First-principles data

Q: What does GGA-PBEsol give for MgCd2O3 (Cc)?
A: The cell volume per atom is 14.5 Å³ per atom.

Task: estimate the GGA-PBEsol result for TlAuI2 (C2/m, No. 12) (uniaxially strained by -1% along [001]).
Answer: cell volume per atom 38.9 Å³ per atom

Q: What does HSE06 hybrid DFT give for MgCd3SeSTe2 (Pm, No. 6)?
A: The cell volume per atom is 30.5 Å³ per atom.

Task: estimate the DFT-LDA result for Si2CGe (P63mc, No. 186).
Answer: cell volume per atom 14.7 Å³ per atom

Q: What does MACE-MPA-0 (machine-learned potential) give for Zr2Al (I4/mcm, No. 140) (uniaxially strained by +3% along [100])?
A: The cell volume per atom is 21.0 Å³ per atom.

Q: What does SevenNet-0 (machine-learned potential) give for BaSr2Ca3Mg6 (C2/m, No. 12)?
A: The cell volume per atom is 34.8 Å³ per atom.

Task: estimate the r2SCAN+rVV10 result for Co2Pd3Pt3 (Fmmm, No. 69).
Answer: cell volume per atom 14.2 Å³ per atom

Task: estimate the HSE06 hybrid DFT result for BeAg2SnTe2Se2 (C2).
Answer: cell volume per atom 27.4 Å³ per atom

Q: What does r2SCAN meta-GGA give for gamma-P3N5 (Imm2, No. 44) (uniaxially strained by -2% along [100])?
A: The cell volume per atom is 9.1 Å³ per atom.
As measured, unstrained P3N5 (Imm2) has a volume of 9.25 Å³/atom (diffraction).

Q: What does PET-MAD-S 1.6 (machine-learned potential) give for CsRbHCl (R3m)?
A: The cell volume per atom is 34.6 Å³ per atom.

Task: estimate the r2SCAN+SOC result for Au3Ag2Sn (R32, No. 155).
Answer: cell volume per atom 18.1 Å³ per atom

Q: What does PET-OMat-S (machine-learned potential) give for Au2HgTe2 (Pmmn, No. 59)?
A: The cell volume per atom is 26.4 Å³ per atom.